crystal  space group  system  theory  remark  magnetic moment [μB/atom]  experiment
rhombohedral Tl2CrI6O18  R-3, No. 148  -  PBE+U  -  0.07  -
tetragonal Sc2MnS4Cl2  I4/mmm, No. 139  shear strain of +2.25% between the [110] and [001] directions  DFT-LDA  -  0.33  -
hexagonal KBa3Ru2O9  P63/mmc, No. 194  -  HSE  -  0.33  -
CdCl2-type NiCl2  R-3m  +2% biaxial strain in the (0001) plane, other dimensions held  DFT-LDA  -  0.67  -
FeAl  Pm-3m  -1% uniaxial strain along [001]  DFT-LDA  -  0.33  -
cubic Eu6Pt13Ga4  Im-3m, No. 229  -  PBE+U  -  1.83  -
orthorhombic NiFe  Pmm2, No. 25  -  DFT-LDA  -  1.51  Fe0.5Ni0.5 (alloy, Fm-3m): saturation moment per atom = 1.65 μB (magnetisation)
L12 Ni3Fe  -  -  SCAN  -  1.32  saturation moment per atom = 1.183 μB (magnetic induction)
molysite (iron trichloride)  -  uniaxially strained by +3% along [11-20]  DFT-LDA  not the ground state  1.22  -
Pb2HfRuO6  C2/m  -  PW91  -  0.20  -
L21 FeCo2Ge  -  -  GGA-PBEsol  -  1.31  net moment = 1.44 μB/atom
gamma-dinickel orthosilicate  -  FM  PBE+U  -  0.57  -
Cr2PAs  Pmn21  +3% uniaxial strain along [010]  GGA-PBE  doubtful  0.45  -
Ba2TiRuO6  P4/mmm  +1.5% biaxial strain in the (100) plane  DFT-LDA  doubtful  0.00  -
monoclinic Ni5Au2  C2/m, No. 12  (001) biaxial strain, ε = -3%  GGA-PBE  -  0.37  -
tetragonal EuPd4C4  P42/nmc, No. 137  -  PBE+U  -  0.70  -
tetragonal VNbO4  I-4m2, No. 119  ε_biax = +1% in the (001) plane, all other strains zero  GGA-PBE  -  0.31  -
orthorhombic RbFeBO3  P212121, No. 19  -  PBE+U  -  0.00  -
cubic NiTiSb  F-43m, No. 216  keeping the NiMnSb lattice  DFT-LDA  -  0.00  -
rhombohedral RhCo  R-3m, No. 166  -  GGA-PBE  -  1.15  -
rhombohedral Ta3Fe3S8  R-3m, No. 166  -  GGA-PBE  -  0.57  -
rhombohedral trimanganese tellurate (Mn3TeO6)  R-3, No. 148  -  LDA+U  not the ground state  1.50  -
hexagonal NbMo2ReS8  P-6m2, No. 187  (0001) biaxial strain, ε = -1.5%  PBE+D3(BJ)  -  0.04  -
MgY2VO6  P21/c  -  PBE+U  -  0.10  -